DFT results

DFT (PBE) predicts that a (001) slab of rutile-type zirconia [P42/mnm, #136] (4.8 Å film) (remark: doubtful: it includes the strain energy of another functional's geometry) has an E_surf of 2.01 J/m². Experiment gives ZrO2 (amorphous) a mean surface energy of 0.7 J/m² (surface enthalpy, derived from calorimetric data).
PET-OMat-S (machine-learned potential) gives Ga6N5P [P3m1, #156] a VRH shear modulus G of 81.93 GPa, an E_Hill of 204.4 GPa, a second-order elastic constant C11 of 240.9 GPa, a second-order elastic constant C12 of 81.37 GPa, a second-order elastic constant C13 of 69.18 GPa and a second-order elastic constant C33 of 297.2 GPa.
DFT (PBEsol) gives orthorhombic lanthanum tantalate a lattice parameter along the a axis of 3.941 Å, a b-axis length of 14.66 Å, a unit-cell parameter c of 5.602 Å, a density of 7.875 g/cm3, a mean NN distance of 2.018 Å and an average distance from Ta to its 6 nearest neighbors of 1.984 Å. Experimentally, it has a = 3.935, b = 14.757, c = 5.633 Å (diffraction, on the paper's own axes).
PBEsol+D3(BJ) gives a 2D sheet of gray arsenic (1 layer) an EA of 3.82 eV.
AM05 gives a (11-20) slab of InAl2N2P [P3m1, #156] (5.2 Å film) (remark: doubtful: it includes the strain energy of another functional's geometry) an E_surf of 1.08 J/m².
DFT (PBE) gives a (100) slab of Si2CGe [Pmn21, #31] (8.4 Å film) an E_surf of 0.57 J/m².
DFT (PBE) predicts that a (001) slab of rock-salt scandium antimonide (14.7 Å film) has a mean NN distance of 2.899 Å, a distance between the top and bottom atomic planes of the slab of 12.03 Å and a separation of the closest pair of atoms of 2.838 Å.
optB86b-vdW predicts that HfSeTe [P3m1, #156] has a N(E) within ~0.2 eV of EF of 0.194 states/eV per atom and an average Fermi velocity of 3.922 10⁵ m/s.
HSE06@PBE gives a neutral Al vacancy in LiAlO2 [P41212] (32-atom cell) a calculated largest gap near EF of 4.082 eV, a calculated HOMO-LUMO gap of 1.260 eV, a net μ_spin per cell of 3 μB and a maximum spin magnetic moment on a single atom of 0.372 μB.
MACE-MPA-0 (machine-learned potential) gives Sn3Te2 [P21/m, #11] a bulk elastic modulus of 31 GPa.
DFT (PBE) gives the (10-10) surface of MgAl [R-3m] (5.3 Å film) an E_surf of 0.71 J/m².
DFT (PBE) gives a (11-20) slab of hexagonal molybdenum phosphide (4.8 Å film) (remark: doubtful) a N(E) within ~0.2 eV of EF of 0.413 states/eV per atom.
r2SCAN+rVV10 predicts that the point defect P_As^× in Al6P5As [P-4m2, #115] (48-atom cell) has a calculated largest gap near EF of 1.731 eV and a calculated HOMO-LUMO gap of 1.731 eV.
non-SCC DFTB (tight binding) gives the (001) surface of moganite (SiO2) [C2/c] (3.4 Å film) an E_surf of 1.03 J/m². Measurements on SiO2 (amorphous) find a mean surface energy of 0.27 J/m² (surface enthalpy).
HSE06 hybrid DFT gives NaInSe2 [R-3m] a calculated band-gap energy of 1.91 eV.
r2SCAN meta-GGA gives a (010) slab of HfWO4 [Pmmm, #47] (3.4 Å film) a WF of 4.72 eV.